Simulation summary

Task: estimate the PBEsol result for monoclinic Li2 Nb1 O3 (space group C2/m).
Answer: hole conductivity effective mass (directional harmonic mean) 1.686 mₑ, modulus of rigidity (Hill average) 68.89 GPa, Young's modulus E in the Hill approximation 171.7 GPa, ν (Hill average) 0.246 and polycrystalline longitudinal sound velocity 6.719 km/s

Q: What does HSE06 give for tetragonal Be1 Cu1 Ga1 Se4 Zn1 (space group I-4)?
A: The hole conductivity effective mass (directional harmonic mean) is 0.359 mₑ and the E_mix (ref. Be2CuGaSe4 and Zn2CuGaSe4, both I-42m) is -3.168 meV/atom.

Task: estimate the r2SCAN result for an aluminum dopant on a cadmium site (Al_Cd) (site 4 of 5) in monoclinic Cd5 S2 Se3 (space group Cm) (1 out of 15) (remark: doubtful: the moment doesn't fit the electron count, so bands are partly filled on this k-mesh).
Answer: theoretical max. energy gap near E_F 0.856 eV and theoretical E_gap (HOMO-LUMO) 0.000 eV

Task: estimate the r2SCAN result for a sheet of rhombohedral F2 O2 U1 (space group R-3m) (layer count 3).
Answer: conduction band minimum below the vacuum level 6.40 eV

Q: What does MACE-MPA-0 (machine-learned potential) give for the (100) surface plane of tetragonal Cr1 V5 W2 (space group I4/mmm) (slab thickness = 10.6 Å)?
A: The specific surface energy is 2.68 J m-2.

Q: What does mBEEF give for a phosphorus dopant on a magnesium site (P_Mg) in CaIrO3-type MgGeO3 (1 out of 6)?
A: The net spin magnetic moment per cell is 1 μ_B and the largest local magnetic moment (spin contribution) is 0.374 μ_B.

Q: What does r2SCAN give for hexagonal Ba5 Ga5 Sn1 (space group P-6m2)?
A: The a-axis length is 5.997 Å and the c is 11.00 Å.
When it is measured, a = 5.995, c = 10.86 Å (diffraction).

Q: What does HISS+SOC give for the (010) surface plane of orthorhombic As3 Cu1 Ge2 (space group Imm2) (slab thickness = 11.8 Å) (remark: doubtful: it includes the strain energy of another functional's geometry)?
A: The specific surface energy is 0.85 J m-2.

Task: estimate the PET-OMAD-S (machine-learned potential) result for the neutral copper vacancy (V_Cu) in orthorhombic Au2 Cu1 Pd5 (space group Pbam) (32-atom simulation cell, with respect to the elemental phases).
Answer: formation enthalpy 1.42 eV

Q: What does LDA give for Br substituting for Te (site 4 of 4) in HgZn3Te4 (space group R3m) (1 in 16) (remark: doubtful: it includes the strain energy of another functional's geometry)?
A: The substitutional energy is 0.44 eV.

Q: What does MS1 give for tetragonal Ga1 Se2 Tl1 (space group I4/mcm)?
A: The theoretical smallest valence-to-conduction band gap at the same k-point is 0.673 eV.

Task: estimate the HSE06 result for a neutral Mo vacancy (site 3 of 3) in TaMo3S7Te (space group P3m1) (36-atom cell) (remark: doubtful: the average over energy may be far from the value at the Fermi level itself, and can even change the other way).
Answer: DOS near E_F (about ±0.4 eV) 0.246 states/eV per atom

Q: What does HSE06 give for a neutral zinc-on-yttrium antisite (Zn_Y) in tetragonal Ga2 Y1 Zn1 (space group P4/mmm) (32-atom simulation cell)?
A: The DOS near E_F (about ±0.4 eV) is 0.327 states/eV per atom.

Q: What does r2SCAN give for the neutral fluorine vacancy (V_F) (site 1 of 6) in a sheet of Bi2 F12 Zn1 (30-atom simulation cell)?
A: The largest local magnetic moment (spin contribution) is 0.187 μ_B.

Q: What does rev-vdW-DF2 give for hexagonal Ga1 Ni3 Te2 (space group P63/mmc)?
A: The DOS near E_F (about ±0.4 eV) is 0.608 states/eV per atom.

Q: What does vdW-DF-cx give for Ag substituting for Cu in HgBa2CuO4 (space group P4/mmm) (1 in 4) (remark: doubtful: it includes the strain energy of another functional's geometry)?
A: The substitutional energy is 1.39 eV.